Task: estimate the optB88-vdW result for W2AlInO8 in Cm.
Answer: calculated band-gap energy 0.91 eV

Task: estimate the LDA result for Mn$_{3}$N$_{2}$ in I4/mmm (remark: not the ground state).
Answer: DOS within ~0.2 eV of E$_{F}$ 0.802 states/eV per atom, spin polarisation of the electronic states near the Fermi level -12.86 % and largest local magnetic moment (spin contribution) 2.679 μB
Measurements on it find an ordered moment of 3.4 μB (for Mn, 11 K, neutron powder diffraction).